Simulation summary

Crystal	Space group	System	Functional	Result
BaPbFe2O5	C2	-	DFT-r2SCAN	calculated direct gap Eg^dir 2.46 eV
hexagonal VAuAl	P6₃/mmc	spin polarisation off	DFT-r2SCAN	ΔEf -0.21 eV/atom
triclinic Cs₆Fe₄O₉	P1	pH: 14	a Pourbaix diagram (r2SCAN+rVV10, with tabulated energies of ions and oxides)	Gibbs free energy relative to the stable Pourbaix phases at 1.23 V and pH 14 0.42 eV/atom; fraction of non-O, non-H atoms dissolved or released as gas at pH 14 and 1.23 V 60 %; PBR based on oxygen-containing solid products (pH 14, 1.23 V) 0.3
hexagonal Li₂BaSn	P6₃mc	-	DFT-r2SCAN	volumetric mass density 3.64 g/cc; ΔE vs. competing phases 51 meV/atom; atomization energy per atom 2.63 eV/atom; density of states at the Fermi energy 0.02 per eV per atom
monoclinic Ca₂PbIrO₆	P2₁/c	-	DFT-r2SCAN	average volume per atom 12.7 Å³/atom
KB5O7(OH)2·H2O	P21/c	gap: HSE06	the Bethe-Salpeter equation (on r2SCAN's bands, from HSE06's gap)	E_opt (lowest bright exciton, band gap from HSE06) 6.91 eV
orthorhombic LiFeF₃	Fddd	-	r2SCAN+U	average volume per atom 11.2 Å³/atom
GdMgIr4	F-43m	-	DFT-r2SCAN	bulk modulus K 209 GPa
rhombohedral Cs₇I₆	R3̄	-	DFT-r2SCAN	volumetric mass density 3.41 g/cc; ΔE vs. competing phases 19 meV/atom; atomization energy per atom 2.57 eV/atom
orthorhombic FeNiB₂	Pmmn	-	DFT-r2SCAN	bulk modulus K 258 GPa
MgNiSi	Imma	no spin	DFT-r2SCAN	volumetric mass density 4.61 g/cc; atomization energy per atom 4.07 eV/atom; density of states at the Fermi energy 0.17 per eV per atom
monoclinic CaFe₂SiO₆	C2	-	DFT-r2SCAN	average volume per atom 11.4 Å³/atom
cubic LiGdAl₂	Fm3̄m	-	DFT-r2SCAN	net magnetic moment μ 0.00 μ_B/atom
monoclinic ScP₅	P2₁/m	-	DFT-r2SCAN	net magnetic moment μ 0.00 μ_B/atom
tetragonal Fe₂PdPt	P4/mmm	-	DFT-r2SCAN	calculated energy band gap 0.00 eV
tetragonal SrNiRuB₂	P4/nmm	-	DFT-r2SCAN	calculated energy band gap 0.00 eV